Within PBEsol, ScMnNi2P2 in Pmn21 (+2% biaxial strain in the (001) plane) is found to have an electronic density of states near the Fermi level (within about 0.4 eV) of 0.550 states/eV per atom, a spin polarisation near the Fermi level of 4.51 %, a largest local magnetic moment (spin contribution) of 3.192 Bohr magnetons, a strain energy per atom of 6.960 meV/atom and an average of the two in-plane principal stresses (tension taken as positive) of 4.408 GPa. Within PBEsol, NiCo4Si10 in I4/m, tetragonal (-2.25% (001) biaxial strain) is found to have an electronic density of states near the Fermi level (within about 0.4 eV) of 0.275 states/eV per atom, a strain energy per atom of 8.908 meV/atom and an average of the two in-plane principal stresses (tension taken as positive) of -5.253 GPa. Within r2SCAN, Sn5Ge11 in Pmm2, orthorhombic is found to have an electronic density of states near the Fermi level (within about 0.4 eV) of 0.041 states/eV per atom. Within PBEsol, YCo3 in R-3m (-2.4% biaxial strain in the (0001) plane, other dimensions held) is found to have an electronic density of states near the Fermi level (within about 0.4 eV) of 1.345 states/eV per atom, a spin polarisation near the Fermi level of -46.18 %, a largest local magnetic moment (spin contribution) of 1.291 Bohr magnetons and an average of the two in-plane principal stresses (tension taken as positive) of -8.620 GPa. As measured, unstrained YCo3 (R-3m) has an ordered moment of 0.65 μB (for Co, 50 K, neutron powder diffraction). Al10W3NbTi2 in P4mm, tetragonal (-1.5% (110) biaxial strain) was studied in LDA, where its electronic density of states near the Fermi level (within about 0.4 eV) equals 0.494 states/eV per atom, its strain energy per atom equals 8.036 meV/atom and its average of the two in-plane principal stresses (tension taken as positive) equals -5.752 GPa. ZrSnGe2Se8 in Pmm2, orthorhombic was studied in LDA, where its electronic density of states near the Fermi level (within about 0.4 eV) equals 0.468 states/eV per atom. Within PBE+D3(BJ), NbW3S8 in Pmm2 (+1.5% shear strain between [100] and [001]) is found to have an electronic density of states near the Fermi level (within about 0.4 eV) of 0.229 states/eV per atom, a strain energy per atom of 1.096 meV/atom and a stress in shear of 1.347 GPa. Mo3NbS5Se3 in P3m1 was studied in r2SCAN, where its electronic density of states near the Fermi level (within about 0.4 eV) equals 0.231 states/eV per atom. magnetite (ferrosoferric oxide) in Fd-3m, cubic was studied in r2SCAN, where its electronic density of states near the Fermi level (within about 0.4 eV) equals 0.446 states/eV per atom, its spin polarisation near the Fermi level equals -74.52 % and its largest local magnetic moment (spin contribution) equals 3.805 Bohr magnetons. In the lab, Fe3O4 (Fd-3m) shows an ordered moment of 3.82 μB (single crystal, for Fe, 298 K, A (tetrahedral) site, 1.2% Ti, room temperature uncertain). Within PBEsol, monoclinic Nb6C5 in C2/m, monoclinic is found to have an electronic density of states near the Fermi level (within about 0.4 eV) of 0.336 states/eV per atom. Sn3CuZr5 in P63/mcm, hexagonal was studied in r2SCAN, where its electronic density of states near the Fermi level (within about 0.4 eV) equals 0.740 states/eV per atom. Nb2W2Se7Te in Pm, monoclinic (+3% (001) biaxial strain) was studied in r2SCAN+D3(BJ), where its electronic density of states near the Fermi level (within about 0.4 eV) equals 0.417 states/eV per atom, its strain energy per atom equals 22.95 meV/atom and its average of the two in-plane principal stresses (tension taken as positive) equals 5.475 GPa. VBe12 in I4/mmm, tetragonal was studied in r2SCAN+rVV10, where its electronic density of states near the Fermi level (within about 0.4 eV) equals 0.186 states/eV per atom, its spin polarisation near the Fermi level equals -6.62 % and its largest local magnetic moment (spin contribution) equals 0.653 Bohr magnetons. NiPtFe2 in Pmm2, orthorhombic was studied in PW91, where its electronic density of states near the Fermi level (within about 0.4 eV) equals 0.846 states/eV per atom, its spin polarisation near the Fermi level equals -32.89 % and its largest local magnetic moment (spin contribution) equals 2.798 Bohr magnetons. nickelphosphide (trinickel phosphide) was studied in PBE, where its electronic density of states near the Fermi level (within about 0.4 eV) equals 0.650 states/eV per atom. CaCdPd5Zn5 in P3m1 was studied in r2SCAN, where its electronic density of states near the Fermi level (within about 0.4 eV) equals 0.407 states/eV per atom.